N (P42/mnm) | B1WC | calculated band gap E_g 8.76 eV [measured: N2 (Pa-3): optical gap = 8.5 eV (film, 6 K, VUV absorption)]